Simulation summary

r2SCAN+D3(BJ) gives AlB₅As₆ (Amm2) (remark: doubtful) a density of states within about 0.4 eV of the Fermi level of 0.052 states/eV per atom. PBE predicts that a freestanding sheet of Hf₃S₄Se₂ (εyy = +1%, other strain components zero, y in-plane and ⊥ shortest lattice vector) has a calculated smallest direct gap of 1.108 eV. MACE-MPA-0 (machine-learned potential) gives Ru₄PbSi₃ (R3) a lowest optical phonon at the zone centre (negative if imaginary) of 108.2 cm⁻¹. PBE predicts that HfNb₄C₅ (R3̄m) (+2.4% isotropic strain within the (0001) plane) has a volume of 11.9 Å³/atom. PET-MAD-S 1.6+D3(BJ) (machine-learned potential) predicts that cubic Rb₂PtI₆ (-3% isotropic strain within the (001) plane) (remark: without LO-TO splitting) has a highest zone-center phonon frequency of 190 cm-1. PET-MAD-S 1.6 (machine-learned potential) predicts that InGaAl₂Sb₄ (Amm2) has a formation energy of -0.23 eV/atom. GLLB-SC gives Sc₂GaN₃ (C2/m) a hole mass (harmonic mean over directions) of 0.660 m_e. AM05 predicts that InAl₂Sb₃ (P3m1) (ε_[11̄00] = +0.5%, uniaxial) has a calculated band gap of 0.38 eV. MACE-MPA-0 (machine-learned potential) predicts that AgCrO₂ (C2/m) ((100) plane strained biaxially by -3%, remaining dimensions unchanged) (remark: doubtful) has an energy relative to the unstrained cell of 31.38 meV/atom and a mean in-plane stress, positive in tension of -14.01 GPa. In experiments on YCd3 (Fm-3m) at ambient pressure, the volume is 25.45 Å³/atom (diffraction). PET-OMat-S (machine-learned potential) predicts that YCd₃ (Fm3̄m) (at 1 GPa) has a volume of 22.9 Å³/atom. rigid-ion Morse (force field) gives SnSiO₄ (Cmmm) (at 6 GPa) a volume of 9.9 Å³/atom. PBE gives CdZnNb₂O₇ (C2) (remark: doubtful) a hole mass (harmonic mean over directions) of 2.595 m_e. LDA gives Na3Au (Fm-3m) a lowest optical phonon at the zone centre (negative if imaginary) of 88.20 cm⁻¹. WC gives V₂Ir₃Cu₃ (P4̄m2) a density of states within about 0.2 eV of the Fermi level of 0.923 states/eV per atom, a spin polarisation near the Fermi level of 34.62 % and a largest spin moment on one atom of 0.793 μB. RPBE gives TiSiO₄ (F4̄3m) a formation energy of -2.73 eV/atom. Experiment gives unstrained FeSi (cubic FeSi (B20), P213) a smallest direct gap of 0.07 eV (single crystal, 7 K, spectroscopic ellipsometry). PBE0 predicts that epsilon-FeSi (P2₁3) (+2% isotropic strain within the (111) plane) has a calculated smallest direct gap of 2.268 eV.